Computed values

| formula | symmetry | theory | volume [Å^3/atom] | experimental value |
|---|---|---|---|---|
| La8Sb3As2S3 | C2/m | r²SCAN+D3(BJ)-ATM | 30.0 | - |
| Hg2Zn2S2TeSe | Cm | HSE06 | 25.8 | - |
| Hf2MnRh | Fm-3m | PBEsol | 16.0 | - |
| Hf3Al2 | P4_2/mnm | PET-MAD-S 1.6 (machine-learned potential) | 19.5 | - |
| HfTa2WC4 | Cm | HSE06 | 11.1 | - |
| EuFe2Si2 | I4/mmm | PET-OMat-S (machine-learned potential) | 15.8 | - |
| Ba2HfSe4 | P21/m | r2SCAN | 33.8 | - |
| In3Ga2Sn2 | C2/m | r²SCAN+SOC | 24.4 | - |
| K2SrCdBi2 | P-4m2 | rSCAN | 39.0 | - |
| BaZn2Al5 | Immm | PBEsol | 19.6 | - |
| Ti3NbIr4Co4 | Imm2 | r2SCAN | 13.2 | - |
| FrZnI3 | Cmc21 | PET-MAD-S 1.6+D3(BJ) (machine-learned potential) | 42.1 | - |
| KPdH | Cmcm | PBEsol | 21.6 | - |
| K2AgBr5 | I4mm | MS1 | 34.5 | - |
| Hf3Ti3CoSb2 | P-62m | LDA | 18.1 | - |
| Cd2SnPbP3Sb | P1 | r²SCAN-L | 28.6 | - |
| Sc2InSi2 | P4/mbm | PBEsol | 18.2 | - |
| Cu2InGaSe2Te2 | C2 | PBEsol | 25.4 | - |
| HfNi2Si2 | I4/mmm | SevenNet-l3i5 (machine-learned potential) | 13.7 | - |
| α-quartz GeO2 | - | r²SCAN+D3(BJ) | 13.3 | volume 13.54 Å³/atom (298 K, diffraction) |
| Ca2MgS3 | Immm | HSE06 | 21.3 | - |
| Rh2Cu5NiPd4 | I4mm | PBEsol | 12.8 | - |
| GaAl2C | P6_3/mmc | MACE-MPA-0 (machine-learned potential) | 13.7 | - |
| LaAgCu | C2/m | PET-OMAD-S (machine-learned potential) | 20.9 | - |